Simulation summary

When ordered ScSe₀.₅S₀.₅ (space group R-3m) is calculated with r²SCAN, the resistivity from phonons at 300 K (in the basal plane) is 37.99 μΩ cm, the resistivity from phonons at 300 K (along c) is 99.40 μΩ cm, the electron-phonon coupling constant λ is 0.509 and the electrons' mean free path at 300 K is 3.821 nm.
When RuRh₄Al₅ (space group P4/mmm) (in the RuCo₄Al₅ lattice) is calculated with GGA-PBEsol, the resistivity from phonons at 300 K (in the basal plane) is 3.946 μΩ cm, the resistivity from phonons at 300 K (along c) is 3.609 μΩ cm, the electron-phonon coupling constant λ is 0.091 and the electrons' mean free path at 300 K is 59.36 nm.
When AuPd (space group I4₁/amd) is calculated with GGA-PBEsol, the resistivity from phonons at 300 K (in the basal plane) is 3.592 μΩ cm, the resistivity from phonons at 300 K (along c) is 4.373 μΩ cm, the electron-phonon coupling constant λ is 0.067 and the electrons' mean free path at 300 K is 42.52 nm. In experiments on AuPd (alloy, Fm-3m), the resistivity is 23.53 μΩ cm (293 K, recommended value from a critical evaluation of measurements).
When Rh₂CuSn (space group P4/mmm) is calculated with r²SCAN, the resistivity from phonons at 300 K (in the basal plane) is 13.74 μΩ cm, the resistivity from phonons at 300 K (along c) is 11.50 μΩ cm, the electron-phonon coupling constant λ is 0.151 and the electrons' mean free path at 300 K is 16.39 nm.
When palladosilicide (Pd₂Si) is calculated with GGA-PBEsol, the resistivity from phonons at 300 K (in the basal plane) is 22.82 μΩ cm, the resistivity from phonons at 300 K (along c) is 16.34 μΩ cm, the electron-phonon coupling constant λ is 0.308 and the electrons' mean free path at 300 K is 9.986 nm. Experiment gives it a resistivity of 18.91 μΩ cm (single crystal, in the basal plane, 293 K) and a resistivity of 13.7 μΩ cm (Fe2P type, single crystal, along c, 298 K).
We ran r²SCAN on LaPtNiSi (space group R3m) and found that its resistivity from phonons at 300 K (in the basal plane) is 12.45 μΩ cm, its resistivity from phonons at 300 K (along c) is 46.66 μΩ cm, its electron-phonon coupling constant λ is 0.354 and its electrons' mean free path at 300 K is 8.633 nm.
We ran r²SCAN on Hf₂ZrNi (space group P4/mmm) and found that its resistivity from phonons at 300 K (in the basal plane) is 47.25 μΩ cm, its resistivity from phonons at 300 K (along c) is 51.70 μΩ cm and its electrons' mean free path at 300 K is 2.806 nm.
We ran r²SCAN on ZrCu₂Si₂ (space group I4/mmm) and found that its resistivity from phonons at 300 K (in the basal plane) is 24.50 μΩ cm, its resistivity from phonons at 300 K (along c) is 29.36 μΩ cm, its electron-phonon coupling constant λ is 0.252 and its electrons' mean free path at 300 K is 14.74 nm.
We ran r²SCAN on CaSc3 (space group P-6m2) (remark: doubtful) and found that its resistivity from phonons at 300 K (in the basal plane) is 86.09 μΩ cm, its resistivity from phonons at 300 K (along c) is 182.8 μΩ cm, its electron-phonon coupling constant λ is 0.330 and its electrons' mean free path at 300 K is 2.675 nm.
When CaCuSi₃ (space group I4mm) (in the CaPtSi₃ lattice) is calculated with r²SCAN, the resistivity from phonons at 300 K (in the basal plane) is 12.93 μΩ cm, the resistivity from phonons at 300 K (along c) is 54.11 μΩ cm, the electron-phonon coupling constant λ is 0.469 and the electrons' mean free path at 300 K is 11.16 nm.
We ran r²SCAN on HfGeS (space group P4/nmm) and found that its resistivity from phonons at 300 K (in the basal plane) is 13.73 μΩ cm, its resistivity from phonons at 300 K (along c) is 144.9 μΩ cm, its electron-phonon coupling constant λ is 0.164 and its electrons' mean free path at 300 K is 17.55 nm.
When ZrTiAgIn (space group P4mm) (in the ZrTiCuIn lattice) is calculated with GGA-PBEsol, the resistivity from phonons at 300 K (in the basal plane) is 16.32 μΩ cm, the resistivity from phonons at 300 K (along c) is 31.05 μΩ cm, the electron-phonon coupling constant λ is 0.266 and the electrons' mean free path at 300 K is 7.684 nm.
When PtB (space group P4/nmm) is calculated with r²SCAN (remark: doubtful), the resistivity from phonons at 300 K (in the basal plane) is 13.30 μΩ cm and the electrons' mean free path at 300 K is 6.576 nm.
We ran r²SCAN on CaAgCu (space group P4/nmm) and found that its resistivity from phonons at 300 K (in the basal plane) is 7.388 μΩ cm, its resistivity from phonons at 300 K (along c) is 24.11 μΩ cm, its electron-phonon coupling constant λ is 0.155 and its electrons' mean free path at 300 K is 20.84 nm.
We ran GGA-PBEsol on Ba₂MgAl₇ (space group P-4m2) (in the Ba₂ZnAl₇ lattice) and found that its resistivity from phonons at 300 K (in the basal plane) is 17.65 μΩ cm, its resistivity from phonons at 300 K (along c) is 70.80 μΩ cm, its electron-phonon coupling constant λ is 0.254 and its electrons' mean free path at 300 K is 13.68 nm.
We ran r²SCAN on ordered Zr₂.₅Ti₀.₅Si₂ (space group P4/m) and found that its resistivity from phonons at 300 K (in the basal plane) is 41.64 μΩ cm, its resistivity from phonons at 300 K (along c) is 35.05 μΩ cm, its electron-phonon coupling constant λ is 0.367 and its electrons' mean free path at 300 K is 4.253 nm.